According to DFT-PBE, ScAs [F-43m] has an average volume per atom of 29 Å³ per atom. As measured, ScAs (Fm-3m) has a volume of 20.39 Å³/atom (diffraction).
At the MACE-MPA-0 (machine-learned potential) level, Ta10Ge3Si3 [Fmm2] (+0.8% uniaxial strain along [100]) shows an average volume per atom of 16 Å³ per atom.
At the PET-OMat-S (machine-learned potential) level, Co4 Fe5 Pd1 [P4/m] (uniaxial strain ε = -0.8% along [110]) shows an average volume per atom of 12 Å³ per atom.
At the DFT-PBEsol level, Cl4 Cs1 Sc1 [R-3m] shows an average volume per atom of 28 Å³ per atom.
At the DFT-PBE level, B2 ZrRu (ε_biax = -1.2% in the (001) plane) shows an average volume per atom of 17 Å³ per atom. Experimentally, unstrained ZrRu (Pm-3m) has a volume of 17.16 Å³/atom (diffraction).
At the DFT-PBEsol level, CuO (copper monoxide) [P6_3mc] shows an average volume per atom of 11 Å³ per atom. When CuO (C2/c) is measured, the volume is 10.13 Å³/atom (diffraction).
According to PBE+U, ordered Ba0.5Sr0.5CoF4 [P2_1/m] has an average volume per atom of 15 Å³ per atom.
At the DFT (LDA) level, cubic hafnium(IV) oxide [Fm-3m] shows an average volume per atom of 10 Å³ per atom. Experimentally, it has a volume of 11.15 Å³/atom (diffraction).
At the DFT-PBE level, ordered Hf0.5Ti0.5SnO4 [P3m1] (uniaxial strain ε = +1% along [0001]) shows an average volume per atom of 29 Å³ per atom.
According to PET-MAD-S 1.6 (machine-learned potential), GaAl6PAs6 [Cm] has an average volume per atom of 23 Å³ per atom.
According to PET-OMat-S (machine-learned potential), ordered Mg0.25Zn0.75S [P3m1] (ε_biax = +1.5% in the (0001) plane) has an average volume per atom of 21 Å³ per atom.
According to rev-vdW-DF2, ordered MoSe1.5Te0.5 [Imm2] (ε_biax = -3% in the (010) plane) has an average volume per atom of 21 Å³ per atom.
According to DFT-PBEsol, ordered PbHf0.5Ti0.5O3 [P4mm] (ε_biax = -2% in the (001) plane) has an average volume per atom of 13 Å³ per atom.
According to DFT-PBEsol, ReNiGe [F-43m] has an average volume per atom of 15 Å³ per atom.
According to DFT-PBE, Cr3 Er2 Sn5 [C2/c] has an average volume per atom of 22 Å³ per atom.
According to DFT-PBE, ordered Sn0.25Si0.75O2 [C2/m] (ε_biax = -0.5% in the (100) plane) has an average volume per atom of 9 Å³ per atom.